[HSE06] monoclinic HgSnF8 (C2/m): calculated least direct gap = 3.74 eV
[HSE06] trigonal Cs3Li3As2 (P-3m1): calculated least direct gap = 2.01 eV
[HSE06] rhombohedral PbMgF6 (R-3): calculated least direct gap = 5.50 eV
[HSE06] rhombohedral LuZnGaO4 (R3m): calculated least direct gap = 4.10 eV
[HSE06] LiAgO2 (C2/m): calculated least direct gap = 2.50 eV
[HSE06] orthorhombic AuCl (Ibam): calculated least direct gap = 3.43 eV
[HSEsol] orthorhombic BaAu2SnS4 (C222_1): calculated least direct gap = 1.89 eV, calculated band gap with spin-orbit coupling = 1.43 eV, density = 6.45 g/cm³, energy above competing phases = -29 meV/atom [expt.: density = 6.418 g/cm³ (X-ray density)]
[HSE06] Li2InGaTe4 (I-4): calculated least direct gap = 2.47 eV
[HSE06] trigonal K2NiBr6 (P-3m1): calculated least direct gap = 1.10 eV
[HSE06] ErYN2 (R-3m) (remark: 4f levels left out): calculated least direct gap = 1.43 eV
[r2SCAN+rVV10] orthorhombic MgFe2O4 (Cmcm): calculated least direct gap = 0.92 eV
[HSE06] orthorhombic IrAsTe (Pca2_1): calculated least direct gap = 1.89 eV
[r2SCAN] monoclinic Na5GaGe2 (P2_1/m): calculated least direct gap = 0.86 eV
[HSE06] tetragonal Sr3Co2W2O12 (P-4m2): calculated least direct gap = 3.41 eV
[HSE06] monoclinic Tl2PtI4Cl2 (P2_1/c): calculated least direct gap = 1.54 eV
[HSE06] triclinic CsKTeI4 (P-1): calculated least direct gap = 2.32 eV
[HSE06] defect stannite ZnIn2Se4: calculated least direct gap = 1.81 eV [expt.: ZnIn2Se4 (I-42m): band gap = 2.0 eV (film, 295 K, optical absorption)]
[r2SCAN] rhombohedral Ba2EuBiO6 (R-3): calculated least direct gap = 0.40 eV
[r2SCAN+U] Ba3V4O12 (Cmm2): calculated least direct gap = 0.96 eV
[HSE06] tetragonal MnSbO4 (I4_1md): calculated least direct gap = 0.94 eV
[HSE06] hexagonal CsCuS (P6_3/mmc): calculated least direct gap = 1.72 eV
[HSE06] rhombohedral LuBiTe2S (R3m): calculated least direct gap = 0.94 eV
[HSE06] monoclinic Y6Se9S2 (Pm): calculated least direct gap = 1.42 eV
[HSE06] monoclinic Li2YScO4 (P2_1/m): calculated least direct gap = 6.09 eV